First-principles data

crystal	symmetry	functional	remark	result	experiment
spinel ZnCr2S4	Fd-3m	r2SCAN+rVV10	-	enthalpy of formation -1.08 eV/atom	-
hexagonal Ti₅Si₃	-	BEEF-vdW	-	spin magnetic moment μS on the titanium atom 0.00 μB	-
rhombohedral Bi2Te3	R-3m	r2SCAN+rVV10	-	a-axis lattice constant 4.393 Å; c 31.470 Å	a = 4.38, c = 30.57 Å
A15 AlNb₃	-	rev-vdW-DF2	-	enthalpy of formation -0.17 eV/atom	formation enthalpy -77 kJ/mol (powder, 298 K, Knudsen effusion vapour pressure)
Heusler AlHfNi₂	Fm3̄m	HSE06	-	enthalpy of formation -0.64 eV/atom	formation enthalpy -232.8 kJ/mol (high-temperature direct synthesis calorimetry)
Tl₃AsS₄	Pnma	r2SCANh	-	a-axis lattice constant 9.050 Å; lattice parameter b 10.982 Å; c 9.209 Å	a = 8.894, b = 10.855, c = 9.079 Å (diffraction, on the paper's own axes)
spinel In₂CdS₄	-	revPBE	-	volume 24.4 Å^3/atom	volume 22.48 Å³/atom (diffraction)
B19 TiPd	Pmma	PBE0	-	volume 15.6 Å^3/atom	TiPd (Pm-3m): volume 16.08 Å³/atom (diffraction)
Cr2GaC	P63/mmc	PET-OMat, Reuss's bound at 300 K, on a structure that the potential relaxed and DFT didn't	-	bulk modulus B0 146 GPa	bulk modulus 188 GPa (powder, synchrotron XRD in a diamond anvil cell to 50 GPa)
InTlP₂Se₆	P1̄	MS2	-	a-axis lattice constant 6.512 Å; lattice parameter b 7.888 Å; c 12.183 Å; angle between the b and c axes 101.93 degrees; interaxial angle β 93.61 degrees; angle between the a and b axes 111.24 degrees	-
VTl₃S₄	I4̄3m	PBE	-	volume 28.3 Å^3/atom	volume 26.41 Å³/atom (diffraction)
Be₂C	Fm3̄m	PBEsol	-	enthalpy of formation -0.26 eV/atom	formation enthalpy -28 kcal/mol, or -0.405 eV/atom (298 K)
MoCeO₄Cl	Pc	optB88-vdW	-	volume 15.6 Å^3/atom	volume 15.71 Å³/atom (297 K, diffraction)
zinc blende InSb	-	HSE06	-	zone-center transverse-optic mode frequency ωTO 177 cm-1	zone-centre TO phonon 184.7 cm⁻¹ (infrared reflectivity)
barium hexaferrite (Fe₁₂BaO₁₉)	-	revPBE	-	spin magnetic moment μS on the iron atom 3.62 μB; spin magnetic moment μS on the oxygen atom 0.41 μB	ordered moment 4.27 μB (single crystal, for Fe, 4 K, single-crystal neutron diffraction)
BiAgCs₂Br₆ double perovskite	-	vdW-DF3-opt2	without LO-TO splitting	highest phonon wavenumber at q = 0 (without LO–TO splitting) 176 cm-1	highest zone-centre phonon 177 cm⁻¹ (by Raman spectroscopy, on a single crystal)